Simulation summary

- Ti2NbN3 [I4/mmm], (001) surface, 12.8 Å film: r²SCAN surface energy 1.55 J m⁻²
- SrAl2Si2 [P-3m1], (11-20) surface, 4.2 Å film: MACE-MPA-0 (machine-learned potential) surface energy 0.85 J m⁻²
- Au [Fm-3m], (001) surface, 4.1 Å film: PBE+SOC theoretical bandgap energy 0.00 eV [measured: bulk Au (Fm-3m): band gap = 0 eV (a metal, no gap)]
- LiGaGe [P63mc], (11-20) surface, 4.2 Å film: DFT-LDA theoretical bandgap energy 0.21 eV
- monoclinic Ir4ZnAlB4 [C2/m]: PW91 average DOS within approximately ±0.4 eV of the Fermi level 0.229 states/eV per atom
- rhombohedral Li2Ag [R3m]: MACE-MPA-0 (machine-learned potential) V/N 17.8 Å³/atom
- (100)-oriented tetragonal potassium hydrogen fluoride surface, 8.2 Å film: GGA-PBE IP 7.93 eV
- trigonal WMoSe3Te [P3m1], S incorporated on the Se sublattice (S(Se)) (site 1 of 3), 1 in 12: PBE+D3(BJ) a-axis length 3.322 Å, unit-cell parameter c 12.99 Å, mean distance between the dopant and its 3 nearest neighbours 2.421 Å, change in cell volume per atom -0.689 %
- monoclinic MgZnBr4 [C2/m], freestanding sheet, 1 layer: PBEsol+D3(BJ) IP 7.15 eV
- (0001)-oriented CrSi2-type tantalum digermanide surface, 6.7 Å film: rev-vdW-DF2 work function 4.52 eV
- tetragonal Ca2VTaO6 [P4/mmm]: GGA-PBEsol theoretical bandgap energy 0.00 eV
- (11-20)-oriented trigonal InAlPSb surface [P3m1], 8.5 Å film: PET-OMAD-S (machine-learned potential) surface energy 0.36 J m⁻²
- cubic Ce3HfO8 [Pm-3m]: GGA-PBE density 7.806 g/cc, mean NN distance 2.274 Å, a-axis length 5.367 Å, average distance d_avg from Ce to the 8 nearest atoms 2.350 Å, average distance d_avg from Hf to the 8 nearest atoms 2.249 Å
- (110)-oriented orthorhombic SnSiO4 surface [C222_1], 10.2 Å film: GGA-PBEsol electron affinity (EA) 5.89 eV
- hexagonal VMoN2 [P-6m2]: r²SCAN V/N 9.3 Å³/atom
- Cu2SnBi [P-6m2]: GGA-PBEsol a-axis length 4.235 Å, unit-cell parameter c 5.061 Å
- Li2O [R-3m], neutral Li vacancy, under +1.6% of biaxial strain in the (111) plane, 24-atom cell: GGA-PBEsol (remark: doubtful: the moment doesn't fit the electron count, so bands are partly filled on this k-mesh) total magnetic moment per cell 0.844 μ_B, maximum local spin moment 0.127 μ_B
- rhombohedral sodium metatantalate (NaTaO3) [R-3]: MACE-MPA-0+D3(BJ) (machine-learned potential) arithmetic mean of the Voigt and Reuss shear moduli 44.70 GPa, Young's modulus E in the Hill approximation 114.0 GPa, stiffness matrix element C11 207.0 GPa, stiffness matrix element C12 91.41 GPa, stiffness matrix element C13 30.76 GPa, stiffness matrix element C33 105.8 GPa
- triclinic Al5AsP2Sb2 [P1]: GGA-PBE (remark: doubtful) electron effective mass m* 0.33 m0
- PtNiAl3, (11-20) film, about 8 Å thick: GGA-PBEsol work function 4.75 eV
- (0001)-oriented beta-trisilicon tetranitride surface, 7.3 Å film: PBE+D3(BJ) electron affinity (EA) 3.88 eV [measured: Si3N4 (amorphous): electron affinity = 2 eV]
- orthorhombic Si2SnGe [Pmm2]: GGA-PBEsol a-axis length 4.082 Å, lattice parameter b 12.30 Å, unit-cell parameter c 5.746 Å
- HfZrS2Te2 [P3m1], I substituting for Te (next to 3 Hf), 12.5% I: PBE+D3(BJ) (remark: doubtful) average DOS within approximately ±0.4 eV of the Fermi level 0.284 states/eV per atom
- monoclinic AgCu2Sn [P2_1/m]: PET-OMAD-S (machine-learned potential) lowest zone-center optical phonon frequency (negative if imaginary) 63.61 cm-1
- (100)-oriented tetragonal FeCoNi surface [I4mm], 6.2 Å film: SevenNet-0 (machine-learned potential) surface energy 2.21 J m⁻²
- 2H-molybdenum(IV) telluride [P6_3/mmc], Br incorporated on the Te sublattice (Br(Te)), 1 in 16: PET-OMat-S (machine-learned potential) (remark: doubtful: it includes the strain energy of another functional's geometry) ΔE_sub 0.66 eV
- monoclinic NbWSe4 [Cm], freestanding sheet, 2 layers: DFT-LDA work function 5.67 eV
- Li2Ag2SO [Immm]: r²SCAN electron effective mass m* 0.36 m0
- MgTiAgTl, (110) thin film, about 10 Å thick, with In for the outermost Tl: GGA-PBE work function 4.09 eV
- (110)-oriented cubic NiCu2 surface [Fm-3m], 11.3 Å film: r²SCAN mean NN distance 2.330 Å, slab thickness d between the centres of the outermost atoms 9.777 Å, minimum interatomic distance 2.314 Å
- (100)-oriented tetragonal TaNbN surface [P4/nmm], 4.7 Å film: GGA-PBE mean NN distance 2.078 Å, slab thickness d between the centres of the outermost atoms 3.202 Å, minimum interatomic distance 2.000 Å
- nickel (Ni): GGA-PBE average DOS within approximately ±0.4 eV of the Fermi level 1.533 states/eV per atom, spin polarization near the Fermi level -70.79 %, maximum local spin moment 0.648 μ_B [measured: ordered moment = 0.6 μB (for Ni, reduced to saturation at 0 K)]